First-principles data

- FePtNi3 [Cmcm]: EAM (force field) volume 11.5 Å3/atom
- Al7P4Sb3 [R3], -3% biaxial strain in the (11-20) plane: GGA-PBEsol volume 22.9 Å3/atom
- ReIr3 [P63/mmc]: PET-OMat-S (machine-learned potential) volume 14.6 Å3/atom
- HSbTe2 [C2/m]: PET-OMat-S+D3(BJ) (machine-learned potential) volume 27.0 Å3/atom
- Mg2Mo4NiRh5 [I4/mmm]: PET-OMat-S (machine-learned potential) volume 14.7 Å3/atom
- CoNiAl3 [Imm2], -1% biaxial strain in the (100) plane: r2SCAN meta-GGA volume 12.7 Å3/atom
- Ba2CaCu2Tl2O8 [I4/mmm], +0.8% uniaxial strain along [100]: GGA-PBEsol volume 14.5 Å3/atom [experiment: unstrained Ba2CaCu2Tl2O8 (I4/mmm): volume 14.52 Å³/atom (diffraction)]
- CoPt2Ni5 [I4/mmm]: r2SCAN meta-GGA volume 11.9 Å3/atom
- Be2Mg3Se2Te3 [R3m]: r2SCAN+rVV10 volume 26.1 Å3/atom
- 1T-Nb2CS2, at 1.5 GPa: r2SCAN+D3(BJ) volume 15.6 Å3/atom [experiment: Nb2CS2 (P-3m1) at ambient pressure: volume 15.82 Å³/atom (diffraction)]
- tantalum monophosphide (TaP) [P63/mmc]: GGA-PBEsol volume 18.8 Å3/atom
- Y2Pd12BiAs [I4/mmm]: SevenNet-0 (machine-learned potential) volume 17.3 Å3/atom
- Sr2PdLi [P4/mmm]: r2SCAN meta-GGA volume 31.0 Å3/atom
- Nb6Co7 μ phase: PET-OMat-S (machine-learned potential) volume 13.8 Å3/atom
- Zr4Ti4CuAg3 [I4mm]: rVV10 volume 19.1 Å3/atom
- barium iron tantalate (Ba2FeTaO6) [Fm-3m], spins parallel: LDA+U volume 12.8 Å3/atom